- RuRh4Ga5 (C2/m), pH: 0, window: potential: a Pourbaix diagram (r2SCAN, with tabulated energies of ions and oxides) ΔG_pbx (pH 0, 0 V) 0.32 eV/atom, fraction of atoms, not counting oxygen and hydrogen, that pass into solution or the gas phase at pH 0 and a potential of 0 V 50 %, volume of O-bearing solid corrosion products normalized to the volume of material consumed (pH 0, 0 V) 0.0, lower potential limit of aqueous stability at pH 0 -1.00 V, anodic stability limit in aqueous solution at pH 0 -0.34 V